Simulation summary

GaB2As2Sb (space group Imm2) was studied in r2SCAN, where its lattice constant a equals 3.639 Å, its lattice constant b equals 11.20 Å, its lattice constant c equals 5.260 Å, its density equals 5.621 g/cm³ and its mean distance to the nearest neighbour equals 2.179 Å.
HfTaC$_{2}$ (space group R$\bar{3}$m, no. 166) was studied in r2SCAN, where its lattice constant a equals 3.208 Å, its lattice constant c equals 15.78 Å, its density equals 13.58 g/cm³ and its mean distance to the nearest neighbour equals 2.258 Å. When Ta0.5Hf0.5C (alloy, rock salt, Fm-3m) is measured, the density is 13.6 g/cm³ (X-ray diffraction).
Within r²SCAN+D3(BJ), TaPt$_{2}$SSe$_{5}$ (space group P3m1, no. 156) (at 1 GPa) is found to have a lattice constant a of 3.608 Å, a lattice constant c of 16.63 Å, a density of 8.840 g/cm³, a mean distance to the nearest neighbour of 2.509 Å, a shortest distance from S to its first shell of neighbours of 2.407 Å and a longest distance from S to its first shell of neighbours of 2.407 Å.
Sn2Pt2S3Se5 (space group Pm) was studied in rVV10, where its lattice constant a equals 5.679 Å, its lattice constant b equals 3.803 Å, its lattice constant c equals 13.10 Å, its density equals 6.569 g/cm³, its mean distance to the nearest neighbour equals 2.551 Å and its β of the conventional cell equals 91.10 °.
Nb$_{3}$Rh (space group Pm$\bar{3}$n, no. 223) (ε$_{biax}$ = -1% in the (111) plane) was studied in r2SCAN, where its lattice constant a equals 5.132 Å, its density equals 9.377 g/cm³, its mean distance to the nearest neighbour equals 2.637 Å, its shortest distance from Rh to its first shell of neighbours equals 2.851 Å, its longest distance from Rh to its first shell of neighbours equals 2.887 Å and its strain normal to the (111) plane equals 1.096 %. Measurements on unstrained Nb3Rh (Pm-3n) find a = 5.132 Å.
Within r2SCAN, 8H-carborundum (at 6 GPa) is found to have a lattice constant a of 3.053 Å, a lattice constant c of 19.97 Å, a density of 3.304 g/cm³, a mean distance to the nearest neighbour of 1.870 Å, a shortest distance from Si to its first shell of neighbours of 1.869 Å and a longest distance from Si to its first shell of neighbours of 1.877 Å. Experimentally, SiC (8H, P63mc) at ambient pressure has a = 3.079, c = 20.147 Å (300 K). Experimentally, SiC (alpha, wurtzite, P63mc) at ambient pressure has a density of 3.21 g/cm³ (300 K).
Within HSE06, Ca4Bi2O (space group I4/mmm) is found to have a lattice constant a of 4.738 Å, a lattice constant c of 16.55 Å, a density of 5.310 g/cm³, a mean distance to the nearest neighbour of 2.716 Å, a shortest distance from Ca to its first shell of neighbours of 2.369 Å and a longest distance from Ca to its first shell of neighbours of 2.705 Å. Measurements on it find a = 4.719 Å.
Within r2SCAN, MgZn$_{2}$S$_{3}$ (space group Pmn2$_{1}$, no. 31) is found to have a lattice constant a of 3.869 Å, a lattice constant b of 11.67 Å, a lattice constant c of 5.465 Å, a density of 3.382 g/cm³ and a mean distance to the nearest neighbour of 2.351 Å.
Within r2SCAN, Sc2Se2Te (space group Immm) (at 2 GPa) is found to have a lattice constant a of 3.941 Å, a lattice constant b of 5.335 Å, a lattice constant c of 12.38 Å, a density of 4.792 g/cm³, a mean distance to the nearest neighbour of 2.714 Å and a shortest distance from Sc to its first shell of neighbours of 2.673 Å.
HfAuIn (space group F$\bar{4}$3m, no. 216) was studied in r2SCAN, where its lattice constant a equals 6.430 Å, its density equals 12.25 g/cm³ and its mean distance to the nearest neighbour equals 2.784 Å.
Within PBEsol, hexagonal digallium trisulfide (ε$_{biax}$ = +2% in the (11$\bar{2}$0) plane) is found to have a lattice constant a of 6.486 Å, a lattice constant c of 18.38 Å, a density of 3.561 g/cm³ and a strain normal to the (11-20) plane of -1.068 %. Measurements on unstrained Ga2S3 (P61) find a = 6.385, c = 18.04 Å (diffraction structure determination). Measurements on unstrained Ga2S3 (β) find a density of 3.63 g/cm³ (300 K).
Within r2SCAN, CuNiP (space group F$\bar{4}$3m, no. 216) is found to have a lattice constant a of 5.316 Å, a density of 6.773 g/cm³ and a mean distance to the nearest neighbour of 2.302 Å.
Si$_{2}$CN$_{4}$ (space group Aea2, no. 41) was studied in r2SCAN, where its lattice constant a equals 5.468 Å, its lattice constant b equals 13.93 Å, its lattice constant c equals 4.850 Å, its density equals 2.234 g/cm³, its mean distance to the nearest neighbour equals 1.490 Å and its shortest distance from N to its first shell of neighbours equals 1.202 Å. In the lab, Si2CN4 (Aea2) shows a = 5.44, b = 13.58, c = 4.81 Å (powder, diffraction, on the paper's own axes).
Within r2SCAN, MgLa$_{2}$ (space group Cmcm, no. 63) (ε$_{biax}$ = +0.5% in the (001) plane) is found to have a lattice constant a of 3.991 Å, a lattice constant b of 18.00 Å, a lattice constant c of 5.710 Å, a density of 4.891 g/cm³, a mean distance to the nearest neighbour of 3.441 Å and a shortest distance from La to its first shell of neighbours of 3.428 Å.
ZrPtNi$_{4}$ (space group F$\bar{4}$3m, no. 216) was studied in r2SCAN, where its lattice constant a equals 6.725 Å, its density equals 11.38 g/cm³, its mean distance to the nearest neighbour equals 2.503 Å, its shortest distance from Pt to its first shell of neighbours equals 2.786 Å and its longest distance from Pt to its first shell of neighbours equals 2.912 Å.
Within HSE06, Hf$_{2}$CN$_{4}$ (space group P$\bar{3}$m1, no. 164) (uniaxial [0001] strain of +1%) is found to have a lattice constant a of 3.494 Å, a lattice constant c of 8.078 Å, a density of 8.262 g/cm³, a mean distance to the nearest neighbour of 1.709 Å, a shortest distance from C to its first shell of neighbours of 1.225 Å and a longest distance from C to its first shell of neighbours of 1.225 Å.